Simulation summary

Within r2SCAN+rVV10, Ga4Au3PdY2 (space group No. 115) is found to have a volume of 19.0 Å³/atom.
Within MACE-MPA-0 (machine-learned potential), GaTlO2 (space group No. 46) is found to have a volume of 16.6 Å³/atom.
InAuS2 (space group No. 84) ((001)-plane biaxial strain: +1%) was studied in DFT (r2SCAN) (remark: doubtful: it relaxed to a cell whose proportions differ from the given one's by over 8%), where its volume equals 30.4 Å³/atom.
F (space group I-43m) was studied in DFT (LDA), where its volume equals 15.5 Å³/atom.
Within DFT (PBEsol), ZnRhLa (space group No. 189) is found to have a volume of 20.0 Å³/atom.
Zn4CdS3Se2 (space group R3m) was studied in PET-MAD-S 1.6 (machine-learned potential), where its volume equals 18.0 Å³/atom.
selenium trioxide (SeO3) (space group No. 40) was studied in rev-vdW-DF2, where its volume equals 14.9 Å³/atom. Experiment gives SeO3 (P-421c) a volume of 15.32 Å³/atom (diffraction).
Within MACE-MPA-0 (machine-learned potential), Sn3Rh7 (space group No. 12) is found to have a volume of 15.8 Å³/atom.
magnesium telluride (MgTe) (space group No. 136) was studied in hybrid DFT (HSE06), where its volume equals 35.2 Å³/atom. In the lab, MgTe (P63mc) shows a volume of 33.00 Å³/atom (diffraction).
Within hybrid DFT (HSE06), NbSrNO2 (space group No. 46) is found to have a volume of 13.3 Å³/atom.
TaBiPb2O6 (space group No. 123) was studied in DFT (PBEsol), where its volume equals 15.0 Å³/atom.
monoclinic benzene (C6H6) (at a pressure of 2 GPa) was studied in rVV10, where its volume equals 8.1 Å³/atom. When C6H6 (P21/c) at ambient pressure is measured, the volume is 8.51 Å³/atom (296 K, diffraction).
Within DFT (r2SCAN), lead metastannate (PbSnO3) (space group No. 148) is found to have a volume of 17.2 Å³/atom. Measurements on PbSnO3 (Fd-3m) find a volume of 15.39 Å³/atom (diffraction).
Within rev-vdW-DF2, PtNbHfS6 (space group No. 156) ((0001)-plane biaxial strain: -1.5%) is found to have a volume of 19.6 Å³/atom.
PtCr2WC (space group No. 123) ((001)-plane biaxial strain: -0.5%) was studied in DFT (PBEsol), where its volume equals 12.0 Å³/atom.
SnSi5C2 (space group No. 25) was studied in DFT (r2SCAN), where its volume equals 14.7 Å³/atom.
Sn3GaPt2Ca2 (space group No. 8) (at a pressure of 1.5 GPa) was studied in DFT (r2SCAN), where its volume equals 21.4 Å³/atom.
Within hybrid DFT (HSE06), Cr3Au (space group Cmmm) (remark: not the ground state; doubtful) is found to have a volume of 12.9 Å³/atom.
VSeS (space group No. 6) (magnetic ordering: ferromagnetic) was studied in rev-vdW-DF2, where its volume equals 18.1 Å³/atom.
Within MACE-MPA-0 (machine-learned potential), NbTaSc2O8 (space group No. 30) is found to have a volume of 11.9 Å³/atom.
Within DFT (PBEsol), Bi4Pt3La3 (space group No. 220) ((001)-plane biaxial strain: -1%) is found to have a volume of 25.6 Å³/atom.
Cs2Li4Ac2BiSb3 (space group Cm) was studied in hybrid DFT (HSE06), where its volume equals 34.1 Å³/atom.
Mg2TiO4 (space group Imma) (at 16 GPa) was studied in DFT (PBEsol), where its volume equals 9.8 Å³/atom.
LuYN2 (space group No. 164) ((0001)-plane biaxial strain: +2.4%) was studied in PET-MAD-S 1.6 (machine-learned potential), where its volume equals 14.5 Å³/atom.